Calculated properties

PBE predicts that a (11-20)-oriented surface of RbS2Y (R-3m) (d_slab = 4.1 Å) has an electron affinity χ of 2.2 eV.
PBEsol gives the C_{N} defect (site 3 of 4) in Al2N4NbO2Ta (P1) (1 of 12 replaced) a substitutional energy of 4.2 eV.
SCAN gives PbSSeSn (Pmm2) (remark: doubtful: it includes the strain energy of another functional's geometry) an E_form of -0.5 eV atom⁻¹.
SevenNet-l3i5 (machine-learned potential) gives the Sb_{Sn} defect in CGeSiSn (P3m1) (1 of 9 replaced) a substitutional energy of 0.5 eV.
PBEsol gives a (1 0 0)-oriented surface of ordered Mg0.5Zn0.5F2 (Cmmm) (d_slab = 6.7 Å) an electron affinity χ of 4.9 eV.
PBE predicts that a (11-20)-oriented surface of phase III KNO3 (d_slab = 5.5 Å) has an electron affinity χ of 2.7 eV.
HSE06@PBE predicts that a two-dimensional crystal of InS (R3m) (2-layer) has a calculated minimum direct band gap of 2.131 eV. When bulk InS (Pnnm) is measured, the smallest direct gap is 2.45 eV (single crystal, 290 K, electroreflectance).
HSE06@PBE predicts that a sheet of SiS2 (P42/nmc) (3 layers) has a calculated VBM–CBM gap of 2.7 eV.
AM05 predicts that AlAsGaN (R3m) has a near-Fermi-level density of states (DOS, window half-width ≈ 0.4 eV) of 0.145 states/eV per atom.
r2SCAN predicts that the (11-20) surface of ZrNb3C2N2 (P3m1) (4.6 Å film) has a workfunction of 3.7 eV.
HSE06 gives a (11-20)-oriented surface of CdNSbSi (P3m1) (d_slab = 3.9 Å) an electron affinity χ of 3.0 eV.
PET-OMat-S (machine-learned potential) predicts that AlAsGaIn2Sb3 (Pmm2) has a Hill-averaged shear modulus G_H of 23.64 GPa, an E_Hill of 60.08 GPa, a max. Γ phonon freq. (computed cell) of 292.8 1/cm, a mixing energy relative to In2GaAlSb4 and In2GaAlAs4 in the Pmm2 structure of 20.64 meV/atom, a Voigt-Reuss-Hill Poisson ratio ν_VRH of 0.271 and a hardness (Vickers, empirical estimate) of 3.570 GPa.
PBE gives AsIn4N3 (P-43m) a V/N of 19 A^3/atom.
optB88-vdW+U predicts that HfNbO8TaTi (Cmm2) has a near-Fermi-level density of states (DOS, window half-width ≈ 0.4 eV) of 0.303 states/eV per atom, a spin polarization near the Fermi level of 53.22 %, a largest local magnetic moment (spin contribution) of 0.977 μ_B and a mixing energy relative to HfNb2TiO8 and HfTa2TiO8 in the Cmm2 structure of -2.114 meV/atom.
LDA gives a (11-20)-oriented surface of ordered CdSe0.5Te0.5 (R3m) (d_slab = 4.5 Å) an electron affinity χ of 3.7 eV.
PBEsol predicts that the V_{Hf}× defect (4-fold site) in Ge2Hf3 (P4/mbm) (supercell of 30 atoms, under germanium-rich conditions) has a formation energy of 1.9 eV.
PBEsol predicts that the (001) surface of Ag2Se (P212121) (7.7 Å film) has an ionization potential (IP) of 5.2 eV.
r2SCAN predicts that CdO8Rh4Zn (F-43m) has a V/N of 12 A^3/atom.
PBEsol predicts that the (10-10) surface of WN (P63mc) (7.5 Å film) has a surface energy σ of 1.6 J/m2.
PBE predicts that the Sb_{Cd} defect in CdSSeZn (P3m1) (11.1% Sb doping) has a unit-cell edge length a of 4.066 Å, a unit-cell edge length c of 6.987 Å, an average bond length at the dopant site (4 nearest neighbors) of 2.757 Å and a relative change in mean atomic volume of 1.174 %.
PBEsol predicts that a (0 1 0)-oriented surface of HfN3TiZr (Imm2) (d_slab = 8.9 Å) has a workfunction of 2.4 eV.
LDA gives Al3As2BiGa3Sb3 (Cm) (remark: doubtful: it includes the strain energy of another functional's geometry) an E_form of -0.2 eV atom⁻¹.
PBE predicts that Rh3Te2 (Cmcm) (remark: doubtful: it includes the strain energy of another functional's geometry) has an E_form of -0.1 eV atom⁻¹.
r2SCAN+rVV10 predicts that a two-dimensional crystal of MgO2Pb (P4mm) (2-layer) (remark: doubtful) has an electron affinity χ of 2.0 eV.
rev-vdW-DF2 gives Cl6PbTi (R3) a V/N of 27 A^3/atom.
PBE predicts that the P_{C} defect (site 1 of 3) in ordered Sn0.2Si0.8C (I-4m2) (1 of 25 replaced) (remark: doubtful) has a substitutional energy of 1.5 eV.
PBEsol predicts that the V_{Mo}× defect in HfMoN2 (P-6m2) (36 atoms per supercell, pure elements as reference) has a formation energy of -0.5 eV.
PET-OMat-S (machine-learned potential) predicts that the Sb_{Si} defect (8-fold site) in LaMg4Si3 (P4/mmm) (1 of 12 replaced) has a substitutional energy of 0.1 eV.
PET-OMat-S (machine-learned potential) gives a neutral Hf interstitial in HfGe2 (Cmcm) (30-atom cell, Ge-rich) a formation energy of 5.0 eV.
PBE predicts that a (0 1 0)-oriented surface of O2Te (P212121) (d_slab = 9.9 Å) has a calculated minimum direct band gap of 2.819 eV. Measurements on bulk O2Te (alpha-O2Te (paratellurite), P41212) find a smallest direct gap of 3.79 eV (powder, diffuse reflectance spectroscopy).
HSEsol gives the Sn_{In} defect (site 3 of 4) in AlIn2P2Sb (P3m1) (1 of 12 replaced) (remark: doubtful) a total magnetic moment per cell of 0.000 μ_B and a largest local magnetic moment (spin contribution) of 0.000 μ_B.
r2SCAN predicts that the V_{Rb}× defect (8-fold site) in O8Rb3Ta (I-42m) (24 atoms per supercell) has a total magnetic moment per cell of 0.998 μ_B and a largest local magnetic moment (spin contribution) of 0.104 μ_B.